DFT results

Crystal & Symmetry & System & Method & Remark & Result & lab value \\
\hline
Fe2Ga2O5 & P-3m1 & - & rVV10 & - & lowest zone-center optical phonon frequency (negative if imaginary) 65.95 1/cm & - \\
Cs2NaCrI6 & P-3m1 & - & DFT (r2SCAN) & doubtful & electron effective mass m* 1.16 m_0 & - \\
Ta4Hf5 & P-3m1 & - & hybrid DFT (HSE06) & - & enthalpy of formation 0.2 eV per atom & - \\
ordered Al$_{0.25}$Ga$_{0.75}$SBr & Cm & - & DSH & - & calculated band-gap energy 4.6 eV & - \\
GaMn$_{5}$ & Cmmm & - & DFT (PBEsol) & - & volume 11 Å³/atom & - \\
K$_{2}$TeBr$_{4}$I$_{2}$ & C2/m & -3% biaxial strain in (010), no Poisson relaxation & DFT (r2SCAN) & - & directional harmonic mean hole mass ⟨1/m$_{h}$*⟩⁻¹ 0.955 m_0; E(ε) − E(0) 6.848 meV atom⁻¹; mean in-plane stress (negative in compression) -1.016 GPa & - \\
CrSrO$_{2}$ & P4/mmm & - & PBEsol+DMFT & - & largest lasting magnetic moment of any d shell in the paramagnetic regime 3.818 μ_B; largest instantaneous d-electron local moment 3.892 μ_B & - \\
Pb$_{2}$Fe$_{2}$Ca$_{2}$C & C2/m & - & DFT (r2SCAN) & - & unit-cell parameter a 11.37 Å; unit cell dimension b 4.223 Å; c-axis length 7.458 Å; ρ$_{calc}$ 7.207 g/cc; average distance from each atom to its closest neighbor 2.261 Å; interaxial angle β in the conventional cell 127.3 ° & - \\
Ge2TeSe6 & C2/m & on the lattice of Sn2TeSe6 & r2SCAN+rVV10 & - & average distance from each atom to its closest neighbor 2.615 Å; ⟨d⟩ from the Ge site to its 6 NNs 2.621 Å & - \\
ZrIrCo & Imma & -1.5% biaxial strain in the (010) plane & DFT (r2SCAN) & - & unit-cell parameter a 4.837 Å; unit cell dimension b 5.292 Å; c-axis length 6.946 Å; ρ$_{calc}$ 12.79 g/cc; average distance from each atom to its closest neighbor 2.580 Å; shortest Co–neighbor distance in the first coordination shell 2.419 Å & - \\
H$_{6}$SeSBr$_{2}$ & R3m & (0001) biaxial strain, ε = +0.5% & rev-vdW-DF2 & - & volume 16 Å³/atom & - \\
ordered In$_{0.2}$Ga$_{0.8}$P$_{0.4}$As$_{0.6}$ & Imm2 & - & PET-MAD-S 1.6 (machine-learned potential) & - & compression modulus 66 GPa & - \\
CaSnZn2O4 & Pmm2 & - & MS1 & - & calculated band-gap energy 1.7 eV & - \\
AlCoFe$_{2}$Sc$_{2}$ & C2/m & (100) biaxial strain, ε = -1% & DFT (r2SCAN) & - & calculated band-gap energy 0.0 eV & - \\
PdCuAsO & P4/nmm & - & rSCAN & doubtful: it includes the strain energy of another functional's geometry & enthalpy of formation -0.4 eV per atom & - \\
Sc4SeS3 & Cmmm & - & DFT (r2SCAN) & - & mean density of states in a window of roughly ±0.2 eV centred on E$_{F}$ 0.481 states/eV per atom & - \\
PbInCo$_{2}$Ir$_{2}$Hf$_{2}$ & P$\bar{4}$m2 & - & DFT (PBEsol) & - & net magnetization 0.4 μB/atom & - \\
MoSe$_{2}$ (molybdenum diselenide) & P$\bar{6}$m2 & external pressure of 1 GPa & HSE06+D3 & - & volume 21 Å³/atom & - \\
Mn$_{5}$Ge & P$\bar{6}$2m & - & DFT (LDA) & doubtful: it includes the strain energy of another functional's geometry & enthalpy of formation -0.1 eV per atom & - \\
PdGe & Cmcm & - & DFT (PBEsol) & doubtful & mean carrier speed at the Fermi energy 6.868 10⁵ m/s & - \\
W4MoGe3 & I4/mcm & - & PET-MAD-S 1.6 (machine-learned potential) & without LO-TO splitting & top zone-centre optical mode 336 1/cm & - \\
SrAu2GeO4 & I222 & -1% uniaxial strain along [010] & PET-MAD-S 1.6 (machine-learned potential) & - & volume 17 Å³/atom & - \\
NbS$_{2}$ (niobium disulphide) & Pa$\bar{3}$ & - & rVV10 & - & compression modulus 116 GPa & NbS2 (3-layer polytype, R3m): bulk modulus = 57 GPa (powder X-ray diffraction in a diamond anvil cell to 14 GPa) \\
CoCuP$_{2}$O$_{7}$ & C2 & external pressure of 8 GPa & SevenNet-0 (machine-learned potential) & - & volume 10 Å³/atom & CoCuP2O7 (P1) at ambient pressure: volume = 10.79 Å³/atom (293 K, diffraction) \\
BiGaS$_{4}$ & Cmmm & - & WC & without LO-TO splitting & top zone-centre optical mode 293 1/cm & - \\
ordered Ge$_{0.8}$Si$_{0.2}$C & R3m & - & LAK & - & mean density of states in a window of roughly ±0.2 eV centred on E$_{F}$ 0.145 states/eV per atom & - \\
BiMnFr & P4/nmm & lattice fixed to that of FrMnSb & DFT (PBEsol) & - & net magnetization 0.0 μB/atom & - \\
Co$_{2}$Ir$_{2}$Mo$_{3}$Ta & Fmm2 & - & hybrid DFT (HSE06) & doubtful: the k-mesh, or the interpolation on it, may be too coarse & mean density of states in a window of roughly ±0.2 eV centred on E$_{F}$ 0.528 states/eV per atom & - \\
RhRb$_{3}$H$_{6}$ & Fm$\bar{3}$m & external pressure of 3 GPa & DSH & - & calculated band-gap energy 6.3 eV & - \\
Mo$_{4}$V$_{3}$ & I4/mmm & - & vdW-DF & - & mean density of states in a window of roughly ±0.2 eV centred on E$_{F}$ 0.628 states/eV per atom & - \\
PtZr$_{3}$Hf$_{3}$Sb$_{2}$ & P$\bar{6}$2m & +1% biaxial strain in (11$\bar{2}$0), no Poisson relaxation & rMS-RPBEl & - & calculated band-gap energy 0.0 eV & - \\
ordered TiSSe$_{0.5}$Te$_{0.5}$ & Pm & - & hybrid DFT (HSE06) & - & calculated band-gap energy 0.0 eV & - \\